DFT results

When cubic Zr4Co3Ni in Im-3m is calculated with r²SCAN, the site magnetic moment (max.) is 1.54 Bohr magnetons, the saturation magnetic polarisation Js is 0.26 T, the unsigned degree of spin polarisation at EF is 27 % and the E(lowest non-FM order) − E(FM) is 31 meV per magnetic atom.

When monoclinic AgMnBr4 in P2_1/c is calculated with r²SCAN+rVV10, the site magnetic moment (max.) is 3.95 Bohr magnetons, the saturation magnetic polarisation Js is 0.30 T and the E(lowest non-FM order) − E(FM) is 16 meV per magnetic atom.

We ran r²SCAN on tetragonal Hf2Co2Ga in P4/mbm and found that its site magnetic moment (max.) is 1.23 Bohr magnetons, its saturation magnetic polarisation Js is 0.00 T, its unsigned degree of spin polarisation at EF is 0.00 % and its E(lowest non-FM order) − E(FM) is -20 meV per magnetic atom.

When Pd is calculated with r²SCAN, the site magnetic moment (max.) is 0.44 Bohr magnetons, the saturation magnetic polarisation Js is 0.32 T, the unsigned degree of spin polarisation at EF is 79 % and the E(lowest non-FM order) − E(FM) is 12 meV per magnetic atom.

When triclinic Ag16Cd7TcSi8O32 in P1 is calculated with HSEsol (remark: the magnetic order is undecided), the site magnetic moment (max.) is 1.81 Bohr magnetons and the saturation magnetic polarisation Js is 0.04 T.

We ran r²SCAN on rhombohedral NaCeSe2 in R-3m (remark: the magnetic order is undecided) and found that its site magnetic moment (max.) is 1.01 Bohr magnetons, its saturation magnetic polarisation Js is 0.00 T and its E(lowest non-FM order) − E(FM) is 0.0 meV per magnetic atom.

We ran r²SCAN+U+rVV10 on tetragonal Rb3FeCl5 in I422 (remark: the magnetic order is undecided) and found that its site magnetic moment (max.) is 3.48 Bohr magnetons, its saturation magnetic polarisation Js is 0.00 T and its E(lowest non-FM order) − E(FM) is 0.0 meV per magnetic atom.

We ran r²SCAN+U on orthorhombic FeGaO3 and found that its site magnetic moment (max.) is 3.88 Bohr magnetons, its saturation magnetic polarisation Js is 0.00 T and its E(lowest non-FM order) − E(FM) is -163 meV per magnetic atom. In the lab, FeGaO3 (Pna21) shows an ordered moment of 3.9 μB (for Fe, Fe1 site) and a saturation moment per atom of 0.09 μB (orthorhombic Pc2_1n, ceramic, 5 K, vibrating sample magnetometry).

When Hf3FeCo8 in R-3m is calculated with r²SCAN, the site magnetic moment (max.) is 2.55 Bohr magnetons, the saturation magnetic polarisation Js is 0.88 T, the unsigned degree of spin polarisation at EF is 52 % and the E(lowest non-FM order) − E(FM) is 43 meV per magnetic atom.

We ran r²SCAN on tetragonal TiAg15 in P4/mmm and found that its site magnetic moment (max.) is 1.38 Bohr magnetons, its saturation magnetic polarisation Js is 0.00 T, its unsigned degree of spin polarisation at EF is 0.00 % and its E(lowest non-FM order) − E(FM) is -43.9 meV per magnetic atom.

When ThZr2Fe9 in R-3m is calculated with r²SCAN, the site magnetic moment (max.) is 2.63 Bohr magnetons, the saturation magnetic polarisation Js is 1.18 T, the unsigned degree of spin polarisation at EF is 26 % and the E(lowest non-FM order) − E(FM) is 103 meV per magnetic atom.

When monoclinic AgCu8B8C31N32 in Cm is calculated with r²SCAN (remark: the magnetic order is undecided), the site magnetic moment (max.) is 1.00 Bohr magnetons, the saturation magnetic polarisation Js is 0.01 T and the E(lowest non-FM order) − E(FM) is 0.0 meV per magnetic atom.

When Ni13Pt2 in P-1 is calculated with r²SCAN, the site magnetic moment (max.) is 0.92 Bohr magnetons, the saturation magnetic polarisation Js is 0.70 T, the unsigned degree of spin polarisation at EF is 69 % and the E(lowest non-FM order) − E(FM) is 126 meV per magnetic atom.

When monoclinic InVO2 in C2/m is calculated with r²SCAN+U (remark: the magnetic order is undecided), the site magnetic moment (max.) is 1.51 Bohr magnetons, the saturation magnetic polarisation Js is 0.00 T and the unsigned degree of spin polarisation at EF is 0.00 %.

We ran r²SCAN on orthorhombic Mn5FeCo6 in Cmmm and found that its site magnetic moment (max.) is 3.07 Bohr magnetons, its saturation magnetic polarisation Js is 2.14 T, its unsigned degree of spin polarisation at EF is 83 % and its E(lowest non-FM order) − E(FM) is 26 meV per magnetic atom.

When trigonal Sc9Al3O2 in P-3m1 is calculated with r²SCAN, the site magnetic moment (max.) is 0.24 Bohr magnetons, the saturation magnetic polarisation Js is 0.17 T, the unsigned degree of spin polarisation at EF is 13 % and the E(lowest non-FM order) − E(FM) is 6 meV per magnetic atom.

We ran r²SCAN on orthorhombic La4Au3Ge in Pmm2 (remark: the magnetic order is undecided) and found that its site magnetic moment (max.) is 0.05 Bohr magnetons, its saturation magnetic polarisation Js is 0.02 T, its unsigned degree of spin polarisation at EF is 2 % and its E(lowest non-FM order) − E(FM) is 1 meV per magnetic atom.

When triclinic Cu23VO24 in P-1 is calculated with r²SCAN+U, the site magnetic moment (max.) is 0.93 Bohr magnetons, the saturation magnetic polarisation Js is 0.05 T and the E(lowest non-FM order) − E(FM) is -37.9 meV per magnetic atom.

When tetragonal Sr2Cu2CoO2S2 in I4/mmm is calculated with HSE, the site magnetic moment (max.) is 2.49 Bohr magnetons, the saturation magnetic polarisation Js is 0.00 T and the E(lowest non-FM order) − E(FM) is -91 meV per magnetic atom. Experiment gives it an ordered moment of 3.81 μB (for Co, powder neutron diffraction).

We ran r²SCAN on orthorhombic MgNi6Ga6 in Immm (remark: the magnetic order is undecided) and found that its site magnetic moment (max.) is 0.12 Bohr magnetons, its saturation magnetic polarisation Js is 0.04 T, its unsigned degree of spin polarisation at EF is 20 % and its E(lowest non-FM order) − E(FM) is 1 meV per magnetic atom.

We ran r²SCAN+rVV10 on La3Si2 in P4/mbm (remark: the magnetic order is undecided) and found that its site magnetic moment (max.) is 0.12 Bohr magnetons, its saturation magnetic polarisation Js is 0.06 T, its unsigned degree of spin polarisation at EF is 32 % and its E(lowest non-FM order) − E(FM) is 4 meV per magnetic atom.

When tetragonal FeAl2O4 in I4_1/amd is calculated with r²SCAN, the site magnetic moment (max.) is 3.24 Bohr magnetons, the saturation magnetic polarisation Js is 0.00 T and the E(lowest non-FM order) − E(FM) is -25 meV per magnetic atom.

When cubic Ti3Cu2O in P4_132 is calculated with r²SCAN (remark: the magnetic order is undecided), the site magnetic moment (max.) is 0.43 Bohr magnetons, the saturation magnetic polarisation Js is 0.00 T, the unsigned degree of spin polarisation at EF is 0.00 % and the E(lowest non-FM order) − E(FM) is -4 meV per magnetic atom.

When LiSrHf7O16 in P1 is calculated with GGA-PBEsol (remark: the magnetic order is undecided), the site magnetic moment (max.) is 0.12 Bohr magnetons, the saturation magnetic polarisation Js is 0.03 T, the unsigned degree of spin polarisation at EF is 51 % and the E(lowest non-FM order) − E(FM) is 1 meV per magnetic atom.

We ran r²SCAN on tetragonal FePd4 in I4/m and found that its site magnetic moment (max.) is 3.57 Bohr magnetons, its saturation magnetic polarisation Js is 0.73 T, its unsigned degree of spin polarisation at EF is 75 % and its E(lowest non-FM order) − E(FM) is 14 meV per magnetic atom.

We ran r²SCAN on TbHf2Co9 in R-3m (remark: 4f moments left out) and found that its site magnetic moment (max.) is 1.78 Bohr magnetons, its saturation magnetic polarisation Js is 0.83 T, its unsigned degree of spin polarisation at EF is 57 % and its E(lowest non-FM order) − E(FM) is 57 meV per magnetic atom.

We ran r²SCAN on tetragonal MoBe8Ge4Si3P16 in I-4 (remark: the magnetic order is undecided) and found that its site magnetic moment (max.) is 1.14 Bohr magnetons, its saturation magnetic polarisation Js is 0.04 T and its E(lowest non-FM order) − E(FM) is -6 meV per magnetic atom.

We ran r²SCAN+rVV10 on cubic VIn31P32 in P-43m (remark: the magnetic order is undecided) and found that its site magnetic moment (max.) is 1.69 Bohr magnetons, its saturation magnetic polarisation Js is 0.01 T and its E(lowest non-FM order) − E(FM) is 0.0 meV per magnetic atom.

We ran r²SCAN on hexagonal CaNi4Zn in P-6m2 and found that its site magnetic moment (max.) is 0.43 Bohr magnetons, its saturation magnetic polarisation Js is 0.16 T, its unsigned degree of spin polarisation at EF is 62 % and its E(lowest non-FM order) − E(FM) is 8 meV per magnetic atom.

When tetragonal AgMg15S16 in I4/mmm is calculated with r²SCANh, the site magnetic moment (max.) is 0.26 Bohr magnetons and the saturation magnetic polarisation Js is 0.00 T.

When monoclinic Sc4AuGa3 in Pm is calculated with r²SCAN+rVV10 (remark: the magnetic order is undecided), the site magnetic moment (max.) is 0.06 Bohr magnetons, the saturation magnetic polarisation Js is 0.03 T, the unsigned degree of spin polarisation at EF is 6 % and the E(lowest non-FM order) − E(FM) is 1 meV per magnetic atom.

When monoclinic GdScGe2O7 in C2 is calculated with r²SCAN (remark: the magnetic order is undecided), the site magnetic moment (max.) is 6.85 Bohr magnetons, the saturation magnetic polarisation Js is 0.56 T and the E(lowest non-FM order) − E(FM) is 0.0 meV per magnetic atom.